At the LDA level, the neutral point defect Cr<sub>W</sub> in WCrS<sub>2</sub>Se<sub>2</sub> (P3m1) (24-atom cell, from the pure elements) (remark: doubtful: it includes the strain energy of another functional's geometry) shows a defect formation energy of 0.45 eV.
At the PW91 level, a neutral Si-on-Cr antisite in Cr3Si (Pm-3n) (32-atom cell, Si-rich) (remark: doubtful: it includes the strain energy of another functional's geometry) shows a defect formation energy of 0.61 eV.
According to PBE, the eta-AuSn<sub>4</sub> (1 1 0) surface (Ccce) (11.6 Å film) (remark: doubtful) has an electronic DOS in a window of about ±0.2 eV centered on the Fermi energy of 0.466 states/eV per atom.
According to SCAN, the point defect Bi<sub>Sr</sub> in Sr<sub>2</sub>TiTaO<sub>6</sub> (P4/mmm) (12.5% Bi) has an electronic DOS in a window of about ±0.4 eV centered on the Fermi energy of 0.262 states/eV per atom.
According to PBEsol, the ordered AlP<sub>0.5</sub>Sb<sub>0.5</sub> (11-20) surface (P3m1) (12.3 Å film) has an E<sub>surf</sub> of 0.51 J m-2.
At the PET-OMAD-S (machine-learned potential) level, the Pb<sub>3</sub>S<sub>2</sub>Se (1 1 0) surface (I4/mmm) (9.1 Å film) shows an E<sub>surf</sub> of 0.29 J m-2.
According to MACE-MPA-0 (machine-learned potential), the point defect Sb<sub>Si</sub> (next to 4 Al, 2 In and 3 Mg) in MgInAl<sub>2</sub>Si<sub>2</sub> (Pmn2<sub>1</sub>) (1 in 8) has a substitution energy E<sub>sub</sub> of 0.03 eV.
According to PBE, TiNbO4 (Cmmm) has a unit-cell edge length a of 6.679 angstrom, a unit-cell parameter b of 6.818 angstrom, a c lattice constant of 2.993 angstrom, a mass density of 4.990 g/cc, a mean nearest-neighbour distance of 2.007 angstrom and an average distance between Nb and its 6 nearest neighbours of 2.036 angstrom.
According to PBEsol, Al substituting for Si (3-fold site) in Si2CGe (Pmn21) (12.5% Al) has an electronic DOS in a window of about ±0.4 eV centered on the Fermi energy of 0.112 states/eV per atom.
According to PBEsol, the neutral point defect V<sub>Cu</sub> in NbRuCuAl (Pmmm) (32-atom cell) has an electronic DOS in a window of about ±0.4 eV centered on the Fermi energy of 0.570 states/eV per atom.
At the PBE level, the (10-10) surface of YSc2N3 (P-3m1) (8.5 Å film) shows a work function Φ of 3.61 eV.
At the PET-OMat-S (machine-learned potential) level, the MgCd<sub>3</sub>S<sub>2</sub>Se<sub>2</sub> (0 1 0) surface (Cm) (4.2 Å film) shows an E<sub>surf</sub> of 0.28 J m-2.
At the PBE0@PBE level, the chalcopyrite silver gallium disulfide (1 1 0) surface (I-42d) (4.1 Å film) shows a theoretical band-gap energy of 4.28 eV. When bulk AgGaS2 (chalcopyrite, I-42d) is measured, the band gap is 2.76 eV.
At the PBE level, tetragonal yttrium(III) phosphate shows a theoretical band-gap energy of 6.06 eV. As measured, it has an optical gap of 8.55 eV (powder, 7 K, exciton peak in VUV luminescence excitation spectrum).
According to PBE+D3(BJ), a nanosheet of zinc(II) chloride (R-3m) (1 layer) has a mean nearest-neighbour distance of 2.472 angstrom, a thickness between the outermost atoms of 2.763 angstrom and a unit-cell edge length a of 3.551 angstrom.
At the PBEsol level, the (11-20) surface of ScAlCTe (R3m) (15.2 Å film) shows an ionization potential of 4.57 eV.
At the AM05 level, the dhcp lanthanum metal (0001) surface (9.1 Å film) shows an electronic DOS in a window of about ±0.2 eV centered on the Fermi energy of 1.669 states/eV per atom.
According to r²SCAN, a thin (001)-oriented layer of rubidium tetrahydridoborate (about 10 Å thick (on the ordered crystal's own axes)) has an electron affinity of 0.48 eV.
At the LDA level, the hcp nickel (0001) surface (4.1 Å film) shows an E<sub>surf</sub> of 2.37 J m-2. Experimentally, Ni (Fm-3m) has a mean surface energy of 1.9 J/m² (solid-vapour, near melting point).
At the PBEsol level, K2AlF5 (P4/mmm) shows a theoretical band-gap energy of 6.58 eV.
According to PBEsol, the TiPdSi<sub>2</sub> (0 1 0) surface (P2<sub>1</sub>/m) (7.0 Å film) has an E<sub>surf</sub> of 1.58 J m-2.
At the PET-OMat-S+D3(BJ) (machine-learned potential) level, lithium indium ditelluride (P3m1) shows a cell volume per atom of 31.8 Å³ per atom.
At the LDA level, a sheet of TiSnS2Se2 (C2/m) (2 layers) shows an electronic DOS in a window of about ±0.2 eV centered on the Fermi energy of 0.247 states/eV per atom.
According to MS2, CrAsBr (R3m) (remark: doubtful: it includes the strain energy of another functional's geometry) has a heat of formation of -0.22 eV atom⁻¹.
At the PBE level, the cubic boron monoarsenide (1 1 0) surface (10.2 Å film) shows a theoretical band-gap energy of 0.42 eV. Experiment gives BAs (cubic, F-43m) a band gap of 2.1 eV (single crystal, (110) face, approximate, interior of cleaved surface, p-type, possible tip-induced band bending, scanning tunnelling spectroscopy).
At the WC level, the (100) surface of PtNiGe2 (Pmn21) (3.6 Å film) (remark: doubtful: it includes the strain energy of another functional's geometry) shows an E<sub>surf</sub> of 1.27 J m-2.
At the PBEsol level, GaAlNAs (P3m1) shows an electronic DOS in a window of about ±0.4 eV centered on the Fermi energy of 0.118 states/eV per atom.
At the PBE+D3(BJ) level, a nanosheet of BiSbSeTe<sub>2</sub> (P2/m) (1 layer) shows a cleavage energy E<sub>cl</sub> of 0.44 J m-2.
According to PBEsol, the full-Heusler FeCo<sub>2</sub>Ge (1 1 0) surface (6.0 Å film) has a mean nearest-neighbour distance of 2.402 angstrom, a geometric slab thickness excluding atomic radii of 4.254 angstrom and a minimum distance between any two atoms of 2.355 angstrom.
At the optB86b-vdW level, a nanosheet of HfSTe (P3m1) (3 layers) shows an electronic DOS in a window of about ±0.2 eV centered on the Fermi energy of 0.223 states/eV per atom.
According to PBEsol, the α-elemental bismuth (0001) surface (7.8 Å film) has a mean nearest-neighbour distance of 3.066 angstrom, a geometric slab thickness excluding atomic radii of 5.565 angstrom and a minimum distance between any two atoms of 3.066 angstrom.
According to r²SCAN, the (100) surface of Co2AgCu4 (C2/m) (15.8 Å film) (remark: doubtful: it includes the strain energy of another functional's geometry) has an E<sub>surf</sub> of 1.95 J m-2.